Within vdW-DF-C09, cadmium zinc telluride (CdZnTe2) (I-42d) is found to have a ΔE relative to R3m of -13.29 meV atom⁻¹.
lutetium indium sulfide (Lu3InS) (Pm-3m) (in the Sc3InS lattice) was studied in LAK, where its density of states N(E) averaged over approximately E_F ± 0.2 eV equals 0.385 states/eV per atom.
the Ti-Nb-Ru compound TiNbRu6 (P4/mmm) was studied in PET-OMAD-S (machine-learned potential), where its C44 equals 142.0 GPa, its ν (Hill average) equals 0.324, its polycrystalline longitudinal elastic wave velocity v_l equals 6.050 km s⁻¹, its polycrystalline transverse sound velocity equals 3.088 km s⁻¹ and its elastic Debye temperature θ_D equals 427.2 K.
Within HSE06, lead zinc telluride (PbZn4Te5) (Imm2) (in the HgZn4Te5 lattice) is found to have a calculated lowest direct band-gap energy E_dir of 2.114 eV.
Within MGGAC, Ga2Se2Te (R-3m) (+1% equibiaxial strain in (0001)) is found to have a density of states N(E) averaged over approximately E_F ± 0.2 eV of 0.225 states/eV per atom.
lead zinc tin telluride (Pb2ZnSnTe4) (P4mm) was studied in PBEsol, where its density of states N(E) averaged over approximately E_F ± 0.2 eV equals 0.177 states/eV per atom.
Within PBEsol, Pt (platinum) (R-3m) (remark: without LO-TO splitting) is found to have a highest phonon wavenumber at q = 0 (without LO–TO splitting) of 167 cm^-1.
the Ti-Ni-In-Ga compound Ti3Ni3In2Ga (Amm2) was studied in LDA (remark: doubtful: it includes the strain energy of another functional's geometry), where its enthalpy of formation equals -0.43 eV per atom.
Within HSE06, Cu2HfP2 (P-3m1) (remark: without LO-TO splitting) is found to have a highest phonon wavenumber at q = 0 (without LO–TO splitting) of 351 cm^-1.
Within GW (G₀W₀@r²SCAN), magnesium cadmium zinc oxide (Mg2CdZnO4) (P-4m2) (pressure: 8 GPa) is found to have a calculated electronic band gap of 3.44 eV.
Within r2SCAN, scheelite strontium tungsten oxide (uniaxial strain ∥ [110]: +1.6%) is found to have a cell length c of 11.88 Å, a density of 6.289 g/cm³, an average nearest-neighbor distance of 1.917 Å, a smallest first-neighbour distance of strontium of 2.572 Å, a maximum first-shell Sr–neighbour separation r_max of 2.661 Å and an avg. transverse strain ε_T of -0.467 %. As measured, unstrained SrWO4 (I41/a) has a = 5.417, c = 11.951 Å (powder, diffraction). As measured, unstrained SrWO4 (scheelite, I41/a) has a density of 6.35 g/cm³ (calculated from X-ray cell).
ZrSi2-type hafnium digermanide (-0.75% equibiaxial strain in (001)) was studied in PET-MAD-S 1.6 (machine-learned potential), where its lowest Γ-point phonon frequency excluding acoustic modes (imaginary reported as negative) equals 76.91 cm^-1.